{"compound": "orthorhombic K5PS4Cl2", "space_group": "Amm2", "method": "DFT-PBE", "lowest optical phonon at the zone centre (negative if imaginary) [cm⁻¹]": 46.54}
{"compound": "Cr2AlB2 MAB phase", "method": "DFT-PBEsol", "formation energy [eV/atom]": -0.51}
{"compound": "orthorhombic Ga3PSb2", "space_group": "Imm2", "system": "-2.4% biaxial strain parallel to (010)", "method": "MACE-MPA-0 (machine-learned potential)", "lowest optical phonon at the zone centre (negative if imaginary) [cm⁻¹]": 58.26}
{"compound": "orthorhombic FeCoB2 (iron cobalt boride)", "space_group": "Pmn2_1", "method": "DFT (LDA)", "magnetic moment [μB/atom]": 0.26}
{"compound": "Co", "space_group": "Fm-3m", "expt.": "Young's modulus = 199.7 GPa (β (fcc), 298 K), C11 = 225 GPa (298 K); Co (P63/mmc): shear modulus = 76.5 GPa", "method": "DFT-PBE", "density of states within about 0.2 eV of the Fermi level [states/eV per atom]": 1.145, "mean Fermi velocity [10⁵ m/s]": 3.824, "spin polarisation near the Fermi level [%]": -73.89, "shear modulus (Hill average) [GPa]": 99.79, "Young's modulus (Hill average) [GPa]": 260.8, "elastic constant C11 [GPa]": 301.0}
{"compound": "trigonal TaWMoN3 (tantalum tungsten molybdenum nitride)", "space_group": "P3m1", "system": "-1% biaxial strain parallel to (0001)", "method": "DFT-PBE", "computed band gap [eV]": 0.00}
{"compound": "monoclinic NbVO5 (niobium vanadium oxide)", "space_group": "Cm", "method": "GW (G₀W₀@PBE)", "computed band gap [eV]": 3.25}
{"compound": "orthorhombic SnGeSiCO8", "space_group": "Imm2", "method": "RPBE", "remark": "doubtful: it includes the strain energy of another functional's geometry", "formation energy [eV/atom]": -1.36}